Simulation summary

Compound  Symmetry  System  Method  Remark  Result  measured
(0001) Sn2V surface  P6_222, no. 180  4.9 Å slab  r²SCAN  doubtful  density of electronic states g(E) within roughly 0.2 eV on either side of the Fermi level 0.707 states/eV per atom  -
ZrTi5Ge3  Amm2  -  GGA-PBEsol  -  mean atomic volume 16.6 A^3/atom  -
NiFe2W  I-4m2, no. 119  Ta_{W}, substituted fraction x = 1/8  GGA-PBEsol  -  density of electronic states g(E) within roughly 0.4 eV on either side of the Fermi level 0.939 states/eV per atom; spin polarisation in the vicinity of the Fermi level -12.34 %; net magnetic moment of the simulation cell (spin only) 21.36 μ_B; largest local magnetic moment (spin contribution) 1.782 μ_B  -
copper monoxide  P4_2/mmc, no. 131  Pb_{Cu}, 25% Pb doping  r²SCAN  -  lattice parameter c 5.264 Å; average of the 4 shortest interatomic distances from the doping site 2.447 Å; volume change per atom 19.83 %  -
Ca2MoO5  C2  -  r²SCAN  -  enthalpy of formation -2.80 eV atom⁻¹  -
strontium yttrate  Cmcm, no. 63  Ba_{Sr}, substituted fraction x = 1/4  SCAN+rVV10  -  computed largest eigenvalue gap in the neighborhood of the Fermi level 3.585 eV; computed HOMO-LUMO gap 3.585 eV  undoped SrY2O4 (Pnma): band gap 6.1 eV (vacuum-ultraviolet reflectance)
NaAg2Bi3ZrS8  C2/m  -  GGA-PBEsol  doubtful  CBM effective mass 0.25 mₑ  -
(10-10) InCuLu surface  P-62m, no. 189  18.9 Å slab  HSE  doubtful: it includes the strain energy of another functional's geometry  surface energy σ 1.47 J/m2  -